Ni4GeSi3 [#146]
functional: PW91
remark: doubtful: it includes the strain energy of another functional's geometry
formation enthalpy: -0.28 eV/atom

Si2CO6 [C2], -1.5% biaxial strain in the (001) plane, other dimensions held
functional: PBE0@PBE
calculated band gap: 9.36 eV

ZnPb2Se3 [#71]
functional: DFT-PBE
volume: 26.5 Å³ per atom

CaSrAsI [#25], +0.5% biaxial strain in the (001) plane
functional: DFT (r2SCAN)
volume: 44.8 Å³ per atom

C54 titanium disilicide, +2% uniaxial strain along [010], other dimensions held
functional: DFT-PBEsol
nearest-neighbor distance averaged over all atoms: 2.529 Å
distance from silicon to the closest atom in its first coordination shell: 2.522 Å
longest Si bond length in the first coordination shell: 2.811 Å

rhombohedral aluminium trifluoride
functional: DFT-PBE
a-axis length: 5.052 Å
lattice parameter c: 12.61 Å
crystallographic density D_x: 3.001 g/cm3
nearest-neighbor distance averaged over all atoms: 1.822 Å
distance from aluminum to the closest atom in its first coordination shell: 1.822 Å
longest Al bond length in the first coordination shell: 1.822 Å
experimental value: a = 4.925, c = 12.448 Å (diffraction), density = 3.1 g/cm³ (trigonal)

V2ScN2Br [#187], +4.5% uniaxial strain along [1-100]
functional: PET-OMat-S (machine-learned potential)
total energy per atom referenced to zero strain: 17.26 meV per atom
uniaxial stress (+ tensile, − compressive): 8.617 GPa

Co4HoB [#191]
functional: DFT-PBE
formation enthalpy: -0.31 eV/atom

TiTa2NbO8 [Imm2]
functional: DFT-PBEsol
volume: 11.4 Å³ per atom

SnZrBa2O6 [#123]
functional: LAK
CBM effective mass: 0.40 m_e

AlSc2YN4 [#10]
functional: PET-MAD-S 1.6+D3(BJ) (machine-learned potential)
Voigt–Reuss–Hill shear modulus: 137.7 GPa
Young's modulus (Voigt–Reuss–Hill average): 332.6 GPa
VRH Poisson's ratio: 0.208
isotropic aggregate V_P: 8.857 km s⁻¹
shear sound speed (polycrystalline): 5.379 km s⁻¹
elastic-constant Debye temperature T_D: 785.7 K

SiGa [I-4m2]
functional: PBE+SOC
electronic density of states near the Fermi level (within about 0.2 eV): 0.424 states/eV per atom
mean Fermi speed: 11.55 10⁵ m/s

TaTiGe2Si2 [#22], -1.5% uniaxial strain along [100]
functional: DFT-PBEsol
electronic density of states near the Fermi level (within about 0.2 eV): 0.279 states/eV per atom
total energy per atom referenced to zero strain: 3.555 meV per atom
uniaxial stress (+ tensile, − compressive): -4.964 GPa

Sc2Pd2Pb [P4/mbm]
functional: DFT-PBEsol
electronic density of states near the Fermi level (within about 0.2 eV): 0.573 states/eV per atom
Voigt–Reuss–Hill shear modulus: 36.30 GPa
Young's modulus (Voigt–Reuss–Hill average): 97.47 GPa
C11: 154.3 GPa
C12: 81.34 GPa
C13: 78.97 GPa

cubic MoPbO3
functional: DFT-PBE
formation enthalpy: -1.53 eV/atom

Ga2InPSb2 [#44], +1.6% uniaxial strain along [100]
functional: DFT-PBEsol
total energy per atom referenced to zero strain: 1.632 meV per atom
uniaxial stress (+ tensile, − compressive): 1.228 GPa

Al4In2N5Sb [#156], -2% biaxial strain in the (0001) plane
functional: rev-vdW-DF2
volume: 14.1 Å³ per atom

GaNiLu [#62]
functional: DFT-PBE
volume: 17.1 Å³ per atom

Al2Ti [Fm-3m]
functional: PET-OMat-S (machine-learned potential)
volume: 19.9 Å³ per atom
experimental value: Al2Ti (Cmmm): volume = 16.09 Å³/atom (diffraction)

2H-WSe2 [P63/mmc], +2% biaxial strain in the (0001) plane
functional: DFT (LDA)
total energy per atom referenced to zero strain: 11.08 meV per atom
mean in-plane stress σ_∥ (positive = tensile): 4.606 GPa

MoWTe4 [#187]
functional: DFT (LDA)
C33: 53.84 GPa
C44: 27.51 GPa
VRH Poisson's ratio: 0.171

gallium monophosphide [#216], on the lattice of InP
functional: RPBE
isotropic aggregate V_P: 4.333 km s⁻¹
shear sound speed (polycrystalline): 3.168 km s⁻¹
elastic-constant Debye temperature T_D: 338.2 K
experimental value: unstrained GaP (zincblende, F-43m): Debye temperature = 460 K (0 K)

Ge2NF [#31]
functional: GLLB-SC
hole conductivity effective mass (directional harmonic mean): 0.769 m_e

PtLi2 [#194]
functional: PET-OMat-S (machine-learned potential)
C11: 102.6 GPa
C12: 51.56 GPa
C13: 14.63 GPa
C33: 122.7 GPa
C44: -0.61 GPa

Al3InC3 [#187], +1.5% uniaxial strain along [1-100]
functional: DFT-PBE
volume: 13.9 Å³ per atom

VHfO4 [#7]
functional: DFT-PBEsol
volume: 11.0 Å³ per atom

Ag2AuSb3 [#42]
functional: LAK
remark: doubtful: it includes the strain energy of another functional's geometry
formation enthalpy: 0.33 eV/atom

In6N5P [P3m1], -0.8% biaxial strain in the (0001) plane
functional: GFN1-xTB (tight binding)
volume: 18.6 Å³ per atom

Zr2Ba3O7 [#139], +4.5% shear strain between [110] and [001]
functional: DFT-PBEsol
nearest-neighbor distance averaged over all atoms: 2.254 Å
distance from oxygen to the closest atom in its first coordination shell: 2.086 Å
longest O bond length in the first coordination shell: 2.120 Å

BiMnSr2O6 [#225]
functional: PET-OMat-S (machine-learned potential)
Voigt–Reuss–Hill shear modulus: 60.62 GPa
Young's modulus (Voigt–Reuss–Hill average): 156.9 GPa
C11: 224.4 GPa
C12: 78.09 GPa
C44: 53.45 GPa

Ba2NbTiO6 [P4/mmm], +1% biaxial strain in the (110) plane
functional: DFT (LDA)
volume: 13.0 Å³ per atom

CdPbSeTe [P3m1], on the lattice of CdHgSeTe
functional: PET-OMat-S (machine-learned potential)
remark: without LO-TO splitting
highest phonon wavenumber at q = 0 (without LO–TO splitting): 181 cm-1